Calculated properties

Within DFT (PBE), Ti2MnRu intermetallic (space group P4/mmm) (remark: without LO-TO splitting) is found to have a highest-frequency Γ mode without LO–TO splitting of 336 cm-1.
Experiment gives NiS (R3m) a highest zone-centre phonon of 370 cm⁻¹ (Raman). NiAs-type NiS was studied in CHGNet 0.3.0 (machine-learned potential) (remark: without LO-TO splitting), where its highest-frequency Γ mode without LO–TO splitting equals 127 cm-1.
ZnCdGaIn3O8 (space group R3m) was studied in MACE-MPA-0 (machine-learned potential) (remark: without LO-TO splitting), where its highest-frequency Γ mode without LO–TO splitting equals 614 cm-1.
ordered Hf0.5Zr0.5O2 (space group P21/m) was studied in DFT (PBE) (remark: without LO-TO splitting), where its highest-frequency Γ mode without LO–TO splitting equals 668 cm-1.